DFT results

At the r2SCAN level, Bi2HgCa3 (P-3m1, no. 164) shows a volume of 31 A^3/atom.

According to r2SCAN, Mn2NiS4 (Fd-3m, no. 227) has a volume of 17 A^3/atom.

According to r²SCAN+U, WFeLaCaO6 (Pc, no. 7) has a volume of 12 A^3/atom.

At the r2SCAN level, D022 Ga3Hf shows a volume of 17 A^3/atom. In the lab, it shows a volume of 17.01 Å³/atom (diffraction).

At the r2SCAN level, AlNi2Lu2 (Immm, no. 71) shows a volume of 17 A^3/atom.

At the r²SCAN+U level, LiLa2FeO6 (R-3) shows a volume of 11 A^3/atom.

According to HSE06, GaFe3Li4O8 (R-3m, no. 166) has a volume of 9 A^3/atom.

According to r2SCAN, ullmannite-type IrSbSe (P213) has a volume of 20 A^3/atom.